Computed values

## Ca₂BiF (P2₁/c), (102̄)-oriented surface
r2SCAN+rVV10 results
surface energy: 0.6 J/m²

## Li₂Ni₂Si (R3̄m)
DFT (PBEsol) results
net moment: 0.0 μB per atom

## MoOs3 (P63/mmc)
G₀W₀@r2SCAN results
lifetime of electrons at 2 eV by G0W0: 11.6 fs
inelastic mean free path of electrons at 2 eV by G0W0: 6.1 nm
inelastic mean free path of electrons at 5 eV by G0W0: 1.8 nm
lifetime of holes at 2 eV by G0W0: 7.0 fs
inelastic mean free path of holes at 2 eV by G0W0: 2.5 nm

## La3Co2Sn7 (Cmmm)
r2SCAN+rVV10 results
net moment: 0.1 μB per atom

## Nb₅W₃ (R3̄m)
DFT (r2SCAN) results
density: 12.33 g/cm³
energy above competing phases: 10 meV/atom
cohesive energy: 7.04 eV/atom
states at Fermi level: 0.77 per eV per atom

## zinc-blende beryllium selenide
DD-r2SCANH with spin-orbit coupling results
excess of the least direct gap over the band gap by DD-r2SCANH: 2.00 eV

## KNaSmTaO₅ (P4/nmm)
DFT (r2SCAN) results
lattice thermal conductivity along a at 300 K by the Boltzmann equation in r2SCAN: 3.20 W/(m K)
lattice thermal conductivity along b at 300 K by the Boltzmann equation in r2SCAN: 3.20 W/(m K)
lattice thermal conductivity along c at 300 K by the Boltzmann equation in r2SCAN: 1.99 W/(m K)
free path beyond which half of the heat is carried at 300 K by the Boltzmann equation in r2SCAN: 28.1 nm
mean lattice thermal conductivity with one isotope of each element at 300 K by the Boltzmann equation in r2SCAN: 2.81 W/(m K)
share of the heat-carrying phonons' scattering that is by four-phonon collisions at 300 K by the Boltzmann equation in r2SCAN: 11.6 %

## CaLu2Co9 (R-3m), (10-11) surface
DFT (r2SCAN) results
surface energy: 1.7 J/m²

## Sc2TiO5 (Cmc21)
r2SCAN+rVV10 results
volume: 12 Å³ per atom

## Ag₇Al₃ (C2/m), (111̄)-oriented surface
DFT (r2SCAN) results
work function: 4.4 eV

## LaIrO₅ (P1̄)
Meep, on r2SCAN results
contrast of the mask's dense lines: 100 %
mask's difference in best focus between two pitches: 15.9 nm

## Ag₂ZnGeTeS₃ (Cm)
DFT (r2SCAN) results
energy of formation: -0.4 eV per atom

## Mg₁₄CdZnO₁₆ (P4/mmm)
r2SCANh results
remark: without LO-TO splitting
top optical phonon: 660 cm⁻¹

## AlMoO₃ (P2₁/m)
r2SCAN+U results
free path beyond which half of the heat is carried at 300 K by the Boltzmann equation in r2SCAN+U: 114.9 nm
share of the heat-carrying phonons' scattering that is by four-phonon collisions at 300 K by the Boltzmann equation in r2SCAN+U: 3.8 %
rise in the lattice thermal conductivity in r2SCAN+U at 300 K with one isotope of each element: 5.2 %

## CeCu₄Ga₄Al₄ (I4/mmm)
DFT (r2SCAN) results
calculated band gap: 0.0 eV

## β-zinc oxalate
DFT (r2SCAN) results
shear modulus: 35 GPa
Young's modulus: 87 GPa

## calcium magnesium nitride (P3̄m1), (101̄1)-oriented surface
DFT (r2SCAN) results
surface energy: 1.0 J/m²

## cubic disodium tungstate
r2SCAN+U results
bulk modulus: 60 GPa

## SrPtSn₃ (I4mm)
DFT (r2SCAN) results
net moment: 0.0 μB per atom

## La₃Bi₂Se (Immm)
r2SCAN, from the Fermi surface results
mean plasma frequency: 3.09 eV

## HfWSi (Pnma), (112) surface
DFT (r2SCAN) results
work function: 4.3 eV

## Fe₅B₂ (C2/c)
r2SCAN+rVV10 results
net moment: 1.6 μB per atom

## Y₄As₃ (R3̄m), (011̄8)-oriented surface
DFT (r2SCAN) results
work function: 3.4 eV

## TbCoC (P4₂/mmc)
DFT (r2SCAN) results
remark: 4f moments left out
largest atomic moment: 1.34 μB
magnetisation: 0.00 T
size of the spin polarisation at Fermi level: 0.00 %
lead of parallel spins over the best other order: -67 meV per magnetic atom

## lithium nickel vanadate (Imma)
r2SCAN+U results
Debye mean of the sound speeds: 4.50 km/s
highest sound speed in any direction: 7.91 km/s
lowest sound speed in any direction: 3.60 km/s
acoustic impedance of a polycrystal: 32.0 MRayl
least lattice thermal conductivity at 300 K by Cahill's model: 1.44 W/(m K)

## Mn₃Co₂₀B₆ (Fm3̄m)
DFT (r2SCAN) results
net moment: 1.3 μB per atom
experiment: Mn3Co20B6 (alloy, Fm-3m): saturation moment per atom 0.6931 μB (6 K, SQUID magnetometry)

## calcium metasilicate (Imma)
Boltzmann equation in r2SCAN results
share of the lattice thermal conductivity that is tunnelling between modes in r2SCAN at 300 K: 9.50 %
ratio of the best direction's lattice thermal conductivity to the worst's at 300 K by the Boltzmann equation in r2SCAN: 1.16
lattice thermal conductivity in its worst direction at 300 K by the Boltzmann equation in r2SCAN: 10.42 W/(m K)
mean width of the phonons, as a share of their frequency, in r2SCAN at 300 K: 2.5 %
mean lattice thermal conductivity at 300 K by the Boltzmann equation in r2SCAN: 11.29 W/(m K)
experiment: CaSiO3 (wollastonite, P-1): thermal conductivity 4.04 W/(m K) (298 K)

## alpha-La(IO₃)₃
DFT (r2SCAN) results
density: 5.42 g/cm³
energy above competing phases: -80 meV/atom
cohesive energy: 3.62 eV/atom

## Tl2Mn2(SO4)3 (P213)
r2SCAN+U results
remark: the magnetic order is undecided
net moment: 0.0 μB per atom

## Nb₄SiC₂ (Cmcm)
phonons alone in r2SCAN, at 300 K results
mean free path of electrons at 300 K in r2SCAN, with any correction for spin-orbit coupling: 4.6 nm
phonon-limited resistivity at 300 K in r2SCAN, with any correction for spin-orbit coupling: 49.95 μΩ cm

## Li2ZnSiO4 (Pmn21)
DFT (r2SCAN) results
energy of formation: -2.5 eV per atom

## wolframite-type scandium niobate
QSGW with the vertex results
band gap by QSGW with the vertex: 6.20 eV
least direct gap by QSGW with the vertex: 6.25 eV
experiment: band gap 4.8 eV (monoclinic wolframite-type, powder, UV-vis diffuse reflectance), optical gap 4.8 eV (from a fit with excitons, not a Tauc plot, at room temperature, by diffuse reflectance, on a powder)